Simulation summary

| crystal | space group | case | method | remark | result | expt. |
|---|---|---|---|---|---|---|
| zinc blende GaN co-doped with 16.7% Mg and 16.7% Zr on the cation sites | - | relaxed lattice parameters and positions (zero stress), one Ga32Mg8Zr8N48 SQS, no configurational averaging | r2SCAN | not checked against measurements | cell length a 4.616 Å | - |
| zinc blende AlN doped with 33.3% Yb on the cation sites | - | relaxed lattice parameters and positions (zero stress), one Al32Yb16N48 SQS, no configurational averaging | LDA | not checked against measurements | cell length a 4.583 Å | - |
| random bcc Mo0.917Nb0.083 alloy | - | - | r2SCAN | - | unit cell parameter a 3.162 Å; mean first-neighbor Mo-Mo distance 2.735 Å; mean first-neighbor Mo-Nb distance 2.755 Å; mean first-neighbor Nb-Nb distance 2.784 Å | - |
| w-Al0.833Y0.167N with a 180° domain wall on (21-30) | - | IDB* with kinks 2.5 u.c. apart, migration step = shift of the existing kinks, one random sample, N = 216 sites | r2SCAN+rVV10 | - | cell length a (monodomain) 3.221 Å; c (single domain) 5.089 Å | - |
| zinc blende AlN with Mg on 12.5% of the cation sites and Zr on 12.5% of the cation sites | - | stress-free, one quasi-random Al36Mg6Zr6N48 cell | LDA | not checked against measurements | cell length a 4.454 Å | - |
| wz-ZnO:Na,B with 4.17% Na and 4.17% B as percentages of all cation sites | - | relaxed lattice parameters and positions (zero stress), one Zn44Na2B2O48 SQS, no configurational averaging | PBEsol | not checked against measurements | cell length a 3.207 Å; c lattice parameter 5.186 Å | - |
| halite-type Al0.83Sc0.17N with yttrium replacing 2.08% of the host cations | - | relaxed lattice parameters and positions (zero stress), one Al39Sc8YN48 SQS, no configurational averaging | LDA | not checked against measurements | cell length a 4.121 Å | - |
| wurtzite GaN with Sc on 41.7% of the cation sites | - | (0001) film at -1% biaxial strain, one quasi-random Ga28Sc20N48 cell | LDA | not checked against measurements | cell length a 3.270 Å; c lattice parameter 5.191 Å | - |
| NiP | #61 | lattice constants a < c < b | r2SCAN | - | cell length a 4.853 Å; lattice parameter b 6.872 Å; unit-cell parameter c 5.999 Å | a = 4.881, b = 6.89, c = 6.05 Å (diffraction, on the paper's own axes) |
| vacancy-compensated Zn-doped Pca2₁ Hf0.5Zr0.5O2, Zn on 3.12% of cation sites and vacancies on 1.56% of O sites | - | relaxed lattice parameters and positions (zero stress), one Zr16Hf15ZnO63 SQS, no configurational averaging | r2SCAN | not checked against measurements | cell length a 5.260 Å; lattice constant b 5.049 Å; c lattice parameter 5.091 Å | - |
| perovskite CaTiO3 with 3 Ca replaced by La and 3 Ti by Al in a supercell of 8 formula units | - | single SQS, zero stress, space group P1, pseudocubic axes with a ≤ b ≤ c | LDA | not checked against measurements | a-axis length 3.761 Å; lattice parameter b 3.770 Å; unit cell parameter c 3.777 Å; V/Z 53.54 Å^3 | - |
| halite-type Al0.75Sc0.25N with indium replacing 2.08% of the host cations | - | relaxed lattice parameters and positions (zero stress), one Al35Sc12InN48 SQS, no configurational averaging | r2SCAN | not checked against measurements | cell length a 4.191 Å | - |
| wurtzite Al0.75Sc0.25N with Gd on 12.5% of the cation sites | - | stress-free, one quasi-random Al30Sc12Gd6N48 cell | HSE06 | not checked against measurements | cell length a 3.326 Å; c lattice parameter 5.058 Å | - |
| rutile-type TiO2–GeO2 superlattice with (001) interfaces | - | 1 and 1 cation planes in turn, stress-free, space group Cmmm, the ideal rutile cell's axes a ≤ b | r2SCAN+rVV10 | not checked against measurements | a-axis length 4.517 Å; lattice parameter b 4.517 Å; unit cell parameter c 2.895 Å; V/Z 29.53 Å^3; maximum angular distortion of the unit cell from 90° 0.3 ° | - |
| Sc-substituted AlN in the layered hexagonal phase, kept flat, with Sc at 50% cation-site occupancy | - | on a wurtzite-phase (0001) template at -1% epitaxial strain, single quasirandom Al24Sc24N48 supercell | r2SCAN+rVV10 | not checked against measurements | cell length a 3.351 Å; c lattice parameter 4.497 Å | - |
| anatase TiO2 with 1 Hf for Ti in 8 formula units | - | (001) film at -2% biaxial strain, space group P-4, the ideal anatase cell's axes a ≤ b | LDA | not checked against measurements | a-axis length 3.692 Å; lattice parameter b 3.692 Å; unit cell parameter c 9.920 Å; V/Z 33.80 Å^3 | - |
| TiO2 (anatase) | - | (112) thin film, -3% in-plane biaxial strain, C2/c, ideal anatase cell setting with a ≤ b | r2SCAN+rVV10 | not checked against measurements | a-axis length 3.758 Å; lattice parameter b 3.758 Å; unit cell parameter c 9.387 Å; V/Z 33.05 Å^3; maximum angular distortion of the unit cell from 90° 2.9 ° | - |
| wurtzite GaN with Mg on 4.17% of the cation sites and Si on 4.17% of the cation sites | - | stress-free, one quasi-random Ga44Mg2Si2N48 cell | HSE06 | not checked against measurements | cell length a 3.180 Å; c lattice parameter 5.168 Å | - |
| layered hexagonal AlN co-doped with 8.33 cat% Ca and 8.33 cat% Si, held flat | - | on a wurtzite-phase (0001) template at +3% epitaxial strain, single quasirandom Al40Ca4Si4N48 supercell | r2SCAN+rVV10 | not checked against measurements | cell length a 3.235 Å; c lattice parameter 4.311 Å | - |
| polar orthorhombic (Pca21) HfO2 with Dy on 6.25% of the cation sites and compensating vacancies on 1.56% of the O sites | - | stress-free, one quasi-random Hf30Dy2O63 cell | r2SCAN+rVV10 | not checked against measurements | cell length a 5.247 Å; lattice constant b 5.034 Å; c lattice parameter 5.073 Å | - |
| zinc blende Al0.67Sc0.33N doped with 8.33% B on the cation sites | - | relaxed lattice parameters and positions (zero stress), one Al28Sc16B4N48 SQS, no configurational averaging | r2SCAN+rVV10 | not checked against measurements | cell length a 4.491 Å | - |
| rutile TiO2 with 1 Be for Ti and 2 interstitial H in 16 formula units | - | lowest arrangement found, stress-free, space group P1, the ideal rutile cell's axes a ≤ b | PBEsol | not checked against measurements; the rutile cell is partly reconstructed; the rutile cell can't hold a distortion that may lower it | a-axis length 4.596 Å; lattice parameter b 4.651 Å; unit cell parameter c 2.931 Å; V/Z 31.33 Å^3; maximum angular distortion of the unit cell from 90° 0.2 ° | - |
| (Gd, H) co-doped anatase TiO2 (1 Gd_Ti + 1 H_i in 8 f.u.) | - | stress-free P1 structure, lowest-energy arrangement identified, parent anatase axes, a ≤ b | r2SCAN+rVV10 | not checked against measurements | a-axis length 3.760 Å; lattice parameter b 3.781 Å; unit cell parameter c 10.196 Å; V/Z 36.22 Å^3; maximum angular distortion of the unit cell from 90° 1.3 ° | - |
| zinc blende GaN with Zn on 25% of the cation sites and Nb on 12.5% of the cation sites | - | stress-free, one quasi-random Ga30Zn12Nb6N48 cell | r2SCAN | not checked against measurements | cell length a 4.569 Å | - |